{"formula": "Hf2ZrSe6", "sg": "P-3m1", "case": "+0.8% biaxial strain in the (0001) plane", "xc": "SevenNet-0+D3(BJ) (machine-learned potential)", "volume [A^3/atom]": 24.4}
{"formula": "tetragonal NbGe2", "sg": "I4/mmm", "xc": "GGA-PBEsol", "volume [A^3/atom]": 16.0}
{"formula": "monoclinic TiV3Co4Si4", "sg": "Pm", "case": "-1.6% uniaxial deformation along [100]", "xc": "PET-OMat-S (machine-learned potential)", "volume [A^3/atom]": 12.2}
{"formula": "orthorhombic Fe3Co3Pt2", "sg": "Pmmm", "xc": "EAM (force field)", "volume [A^3/atom]": 11.9}
{"formula": "Nb", "xc": "GGA-PBEsol", "volume [A^3/atom]": 17.5, "lab value": "volume 17.98 Å³/atom (diffraction)"}
{"formula": "cubic Zr3Sn", "sg": "Fm-3m", "case": "+1.5% uniaxial deformation along [111]", "xc": "r²SCAN", "volume [A^3/atom]": 22.3, "lab value": "unstrained Zr3Sn (Pm-3n): volume 22.31 Å³/atom (diffraction)"}
{"formula": "CsRbPtI6", "sg": "F-43m", "xc": "GGA-PBE", "volume [A^3/atom]": 44.1}
{"formula": "tetragonal HfSn3S8", "sg": "P-4m2", "xc": "GGA-PBE", "volume [A^3/atom]": 23.4}
{"formula": "PbVO2S", "sg": "P4/mmm", "case": "at 6 GPa", "xc": "MACE-MPA-0 (machine-learned potential)", "volume [A^3/atom]": 15.2}
{"formula": "zinc-blende AlAs", "sg": "F-43m", "case": "+1.5% uniaxial strain along [111]", "xc": "GGA-PBEsol", "volume [A^3/atom]": 23.1, "lab value": "unstrained AlAs (F-43m): volume 22.67 Å³/atom (diffraction)"}
{"formula": "Hf3ZrS6Se2", "sg": "Pm", "case": "+3% biaxial strain in the (001) plane", "xc": "DFT-LDA", "volume [A^3/atom]": 22.1}
{"formula": "hexagonal MoZrTe4", "sg": "P-6m2", "xc": "rev-vdW-DF2", "volume [A^3/atom]": 27.5}